DFT results

Lu2Si3N4O3 (P-42_1m, #113) by MACE-MPA-0 (machine-learned potential) (remark: without LO-TO splitting) → top zone-centre optical mode 1085 cm^-1
titanium nitride, +1.5% biaxial strain in the (001) plane, other dimensions held by r²SCAN+rVV10 (remark: without LO-TO splitting) → top zone-centre optical mode 527 cm^-1
SiO2 (I41/amd) by DFT (r2SCAN) (remark: without LO-TO splitting) → top zone-centre optical mode 942 cm^-1 [measured: SiO2 (rutile (stishovite), P42/mnm): highest zone-centre phonon 967 cm⁻¹ (Raman scattering)]
potassium sodium niobate (R3, #146) by SevenNet-0 (machine-learned potential) (remark: without LO-TO splitting) → top zone-centre optical mode 877 cm^-1
CoPd2Si6 (P-3m1) by MACE-MPA-0 (machine-learned potential) (remark: doubtful: it relaxed to a cell whose proportions differ from the given one's by over 8%; without LO-TO splitting) → top zone-centre optical mode 358 cm^-1
L12 LaSn3 (Pm-3m) by DFT (PBE) (remark: without LO-TO splitting) → top zone-centre optical mode 136 cm^-1
zinc-blende AlP (F-43m), +1.6% uniaxial strain along [110] by DFT (PBEsol) (remark: without LO-TO splitting) → top zone-centre optical mode 434 cm^-1 [measured: unstrained AlP (zincblende, F-43m): zone-centre TO phonon 54.5 meV]
rock salt lead selenide (Fm-3m, #225), +1.6% biaxial strain in the (001) plane, other dimensions held by DFT (r2SCAN) (remark: without LO-TO splitting) → top zone-centre optical mode 26 cm^-1 [measured: unstrained PbSe (Fm-3m): zone-centre TO phonon 44 cm⁻¹ (300 K)]
chalcopyrite copper gallium diselenide (I-42d, #122), +1.5% biaxial strain in the (001) plane by DFT (PBE) (remark: without LO-TO splitting) → top zone-centre optical mode 224 cm^-1 [measured: unstrained CuGaSe2 (chalcopyrite, I-42d): highest zone-centre phonon 273 cm⁻¹ (single crystal, E mode, Raman)]
Hg2MgS3 (P3m1, #156) by DFT (PBEsol) (remark: without LO-TO splitting) → top zone-centre optical mode 341 cm^-1
GaInP2 (P3m1, #156), -4.5% biaxial strain in the (0001) plane by GFN1-xTB (tight binding) (remark: without LO-TO splitting) → top zone-centre optical mode 395 cm^-1 [measured: unstrained GaInP2 (alloy, F-43m): highest zone-centre phonon 372 cm⁻¹ (infrared transmission)]
HfPtSi (F-43m) by LAK (remark: without LO-TO splitting) → top zone-centre optical mode 256 cm^-1
VSiC2 (P3m1, #156) by PET-OMat-S (machine-learned potential) (remark: without LO-TO splitting) → top zone-centre optical mode 779 cm^-1
CuAu-type BiNa, at 1 GPa by DFT (PBE) (remark: without LO-TO splitting) → top zone-centre optical mode 164 cm^-1
PbCa6Sr (P4/mmm, #123) by SevenNet-0 (machine-learned potential) (remark: without LO-TO splitting) → top zone-centre optical mode 155 cm^-1
Nb2S5 (P2/m, #10) by DFT (PBE) (remark: without LO-TO splitting) → top zone-centre optical mode 383 cm^-1
MoWS4, 2D sheet, +6% uniaxial strain in its plane, at right angles to a shortest lattice vector by Stillinger-Weber (force field) (remark: without LO-TO splitting) → top zone-centre optical mode 496 cm^-1
AlCuPt (P3m1, #156) by MACE-MPA-0 (machine-learned potential) (remark: without LO-TO splitting) → top zone-centre optical mode 335 cm^-1
CoLi2Se2 (P-4m2, #115) by MACE-MPA-0 (machine-learned potential) (remark: not the ground state; without LO-TO splitting) → top zone-centre optical mode 382 cm^-1
HfSeO, sheet, +2% biaxial strain in its plane by DFT (PBE) (remark: without LO-TO splitting) → top zone-centre optical mode 429 cm^-1
ZrSi7C8 (P3m1, #156) by GFN1-xTB (tight binding) (remark: without LO-TO splitting) → top zone-centre optical mode 837 cm^-1
half-Heusler PtScSb (F-43m, #216) by DFT-LDA (remark: without LO-TO splitting) → top zone-centre optical mode 227 cm^-1
InLiCs2Cl6 (Fm-3m, #225) by PET-OMAD-S+D3(BJ) (machine-learned potential) (remark: without LO-TO splitting) → top zone-centre optical mode 293 cm^-1 [measured: InLiCs2Cl6 (R-3m): highest zone-centre phonon 321 cm⁻¹ (powder, Raman)]
Ba2InTaO6 (P4/mmm) by DFT (PBE) (remark: without LO-TO splitting) → top zone-centre optical mode 727 cm^-1